VZrS2Se2 (P-3m1), pressurized to 2 GPa | LDA (VWN) | magnetic moment 0.13 μB per atom
Sr3PbCu2O6 (P1), atomic ordering with C2 symmetry | HSE (remark: doubtful) | magnetic moment 0.08 μB per atom
Ti5VAg8 (Cmmm), +2.4% equibiaxial strain in (001) | BEEF-vdW (remark: not the ground state) | magnetic moment 0.16 μB per atom
Ni7Sn (Fm-3m), at 3 GPa | r²SCAN | magnetic moment 0.45 μB per atom
Ru2FeAl (Fm-3m), spins tetrahedral | DFT-LDA | magnetic moment 0.00 μB per atom
CaCrO3 (Pm-3m) | SCAN+rVV10 (remark: not the ground state) | magnetic moment 0.40 μB per atom
uranium diarsenide (P4/nmm) | rVV10 | magnetic moment 0.52 μB per atom
Co2Ir3Al4 (Pmmm) | r²SCAN | magnetic moment 0.51 μB per atom
VClBr3 (Pmn21), at 1.5 GPa | r2SCAN+D3(BJ) | magnetic moment 0.20 μB per atom
Tm2O2Se (P-3m1), on the lattice of Tm2O2S | PBEsol+SOC | magnetic moment 0.69 μB per atom
RuCoCuAl (P4mm) | r²SCAN | magnetic moment 0.54 μB per atom
FeCo3Au3 (Cm), +3% uniaxial strain along [100] | GGA-PBEsol | magnetic moment 1.12 μB per atom
GdNiBi2 (P4/nmm) | HSE | magnetic moment 1.76 μB per atom
CoPt3 (P4/nmm) | PBEsol+SOC | magnetic moment 0.53 μB per atom [experiment: Co0.25Pt0.75 (Pm-3m): saturation moment per atom = 0.61 μB]
vanadium disulfide (Fd-3m) | r2SCAN+SOC | magnetic moment 0.33 μB per atom
NiOF3 (C2/m) | HISS | magnetic moment 0.40 μB per atom
Ba2CoHgO4 (P2/m) | HSE | magnetic moment 0.38 μB per atom
MnRh2Al (P4/mmm) | r²SCAN | magnetic moment 1.08 μB per atom
Cs3OsO4 (I4/mmm) | SCAN | magnetic moment 0.12 μB per atom
GdAg3Si2 (Imma) | PBE+U | magnetic moment 1.25 μB per atom
TaCo2 (Fd-3m), -1.5% uniaxial strain along [111] | GGA-PBEsol | magnetic moment 0.19 μB per atom
Mn5Pt (Cmmm), shear strain of +2.25% between the [001] and [100] directions | GGA-PBEsol | magnetic moment 0.00 μB per atom
Co4Al3Ge (P4/mmm), at 10 GPa | GGA-PBEsol | magnetic moment 0.14 μB per atom
CeAuOS (Cmme), shear strain of +5.4% between the [010] and [001] directions | OFR2 (remark: doubtful: the cells may be in different spin or electronic states, so their differences needn't come from the stated change) | magnetic moment 0.24 μB per atom
Hf2CoMg (F-43m) | r²SCAN | magnetic moment 0.25 μB per atom
Ca2MnI6 (P-31m), pressurized to 1 GPa | PBEsol+SOC | magnetic moment 0.56 μB per atom
Mn5SeTe4 (I-4m2), in the Cd5SeTe4 lattice | TM | magnetic moment 2.50 μB per atom
Cr3GaC2 (P63/mmc), uniaxially strained by +1% along [11-20] | r²SCAN | magnetic moment 0.77 μB per atom
PuNTe (P4/nmm), +3% equibiaxial strain in (001) | r²SCAN | magnetic moment 1.14 μB per atom
Rb2LiNiF6 (Fm-3m), opposite spins on successive (001) layers | HSE | magnetic moment 0.00 μB per atom
VMnFeGa (F-43m), uniaxially strained by +3.6% along [111] | GGA-PBEsol | magnetic moment 0.23 μB per atom [experiment: unstrained VMnFeGa (alloy, disordered L2_1-type Heusler, Fe/Mn mixed 50:50, Fm-3m): saturation moment per atom = 0.23 μB (5 K, isothermal magnetization)]
C12H20CoN2O12 (C2/m), at 1 GPa | optB88-vdW | magnetic moment 0.06 μB per atom